DFT results

V2C (space group P-3m1) by OFR2 -> average DOS within approximately ±0.2 eV of the Fermi level 0.442 states/eV per atom
Ni9Al2Si (space group #123), under 4.5 GPa by r2SCAN -> volume per atom 11 Å³ per atom
BaSrCr4O8 (space group #162) by HSE06 -> net spin moment 0.9 μB per atom
CaCdTi4O8 (space group #38) by GFN1-xTB (tight binding) (remark: without LO-TO splitting) -> top zone-centre optical mode 642 cm^-1
Rb2TiWN4 (space group I-4) by r2SCAN -> ρ_calc 5.115 g/cm^3, mean nearest-neighbor separation 2.171 Å, a-axis length 5.923 Å, cell length c 8.490 Å, ⟨d⟩ from the Rb site to its 4 NNs 3.092 Å
NiPdGe2 (space group P21/m) by PBEsol -> average DOS within approximately ±0.2 eV of the Fermi level 0.291 states/eV per atom
LuCuMgAs2 (space group #156) by PBEsol -> computed smallest valence-to-conduction band gap at the same k-point 1.141 eV
NaAlSSe (space group #160) by PBEsol+SOC (remark: doubtful) -> directionally averaged hole effective mass (harmonic mean) 0.445 m₀
Cd4S2SeTe (space group P3m1) by Stillinger-Weber (force field) -> Hill shear modulus 30.33 GPa, modulus of elasticity (Hill average) 76.44 GPa, elastic constant C11 92.91 GPa, elastic constant C12 33.17 GPa, elastic constant C13 30.75 GPa, elastic constant C33 102.7 GPa
PbCO3 (space group #155) by PBEsol -> volume per atom 15 Å³ per atom [experiment: PbCO3 (Pnma): volume 13.54 Å³/atom (diffraction)]
Mn2Ti3GaS8 (space group #166), lattice parameters set to Mn2Cr3GaS8 values by r2SCAN -> average DOS within approximately ±0.4 eV of the Fermi level 0.504 states/eV per atom, electron spin polarization in an energy window around E_F 56.73 %, maximum spin magnetic moment on a single atom 4.214 μ_B
Hf2MoCo6Al3 (space group #123), biaxial ε_∥ = +1.2%, (001) plane by MACE-MPA-0 (machine-learned potential) (remark: doubtful: it relaxed to a cell whose proportions differ from the given one's by over 8%) -> volume per atom 13 Å³ per atom